DFT results

MgGeP2 (I-42d), at 4.5 GPa / MS2 / mean atomic volume 20.9 Å³ per atom
L12 PtNi₃ (Pm-3m, #221), uniaxial [110] strain of +1.5% / DFT-r2SCAN / mean atomic volume 12.0 Å³ per atom
SnTe3 (P4/nmm) / PET-OMAD-S (machine-learned potential) / mean atomic volume 30.9 Å³ per atom
Ca2B2SiO7 (P-421m) / SevenNet-0 (machine-learned potential) / mean atomic volume 10.4 Å³ per atom; vs expt.: volume = 10.19 Å³/atom (diffraction)
Nb₃V₃Fe₂ (Fmmm, #69), Fmmm-ordered, unlike-pair fraction 75% / DFT-PBEsol / mean atomic volume 13.8 Å³ per atom
Zn2HgTe3 (P1) / DFT-r2SCAN / mean atomic volume 27.8 Å³ per atom
C₁₂H₈AgN₅O₃ (C2, #5), at 1.5 GPa / CHGNet 0.3.0+D3(BJ) (machine-learned potential) / mean atomic volume 9.8 Å³ per atom; vs expt.: C12H8AgN5O3 (C2) at ambient pressure: volume = 11.46 Å³/atom (293 K, diffraction)
Cu₂TiSe₂Te (Imm2, #44), +3% biaxial strain parallel to (001) / DFT-PBEsol / mean atomic volume 23.1 Å³ per atom
Mg5Ag3 (Cmmm) / optPBE-vdW / mean atomic volume 19.3 Å³ per atom
CrPt₅ (P4/mmm, #123), +0.5% biaxial strain parallel to (001) / vdW-DF2 / mean atomic volume 16.6 Å³ per atom
Ag₃Rh₃Ir₆Al₄ (Cm, #8), at 6 GPa / DFT-PBEsol / mean atomic volume 14.0 Å³ per atom
Sn₄Ge₅Si₅ (R3m, #160), -1% biaxial strain parallel to (0001) / vdW-DF2 / mean atomic volume 27.7 Å³ per atom
Fe₃PtPdNi₇ (Fmmm, #69), Fmmm-ordered, unlike-pair fraction 100% / DFT-r2SCAN / mean atomic volume 11.7 Å³ per atom
Hf3ZrC2 (Pm) / DFT-PBEsol / mean atomic volume 16.1 Å³ per atom
ordered Si₁.₅Ge₀.₅C (Cmc2₁, #36), uniaxial [100] strain of -0.5% / DFT-r2SCAN / mean atomic volume 13.1 Å³ per atom
GaB₃N₃P (Imm2, #44) / rev-vdW-DF2 / mean atomic volume 15.2 Å³ per atom
Ba₂PbUO₆ (Fm-3m, #225) / MACE-MPA-0 (machine-learned potential) / mean atomic volume 18.7 Å³ per atom
Sr₂SiCN₄ (C2/m, #12), -0.8% biaxial strain parallel to (001) / DFT-r2SCAN / mean atomic volume 18.2 Å³ per atom
SrZn₃Ga (I4mm, #107) / MACE-MPA-0 (machine-learned potential) / mean atomic volume 21.0 Å³ per atom
Sr3RuO6 (C2/m) / DFT-r2SCAN / mean atomic volume 14.7 Å³ per atom
PbMnZnF₆ (P312, #149) / WC / mean atomic volume 14.9 Å³ per atom
KCrSe2 (R-3m) / DFT-r2SCAN / mean atomic volume 23.5 Å³ per atom
Al₃P₂As (P3m1, #156), at 2 GPa / GFN1-xTB (tight binding) / mean atomic volume 20.9 Å³ per atom
Hf₃Pd₂Al₃ (P-62m, #189), uniaxial [1-100] strain of -1% / r2SCAN-L / mean atomic volume 18.2 Å³ per atom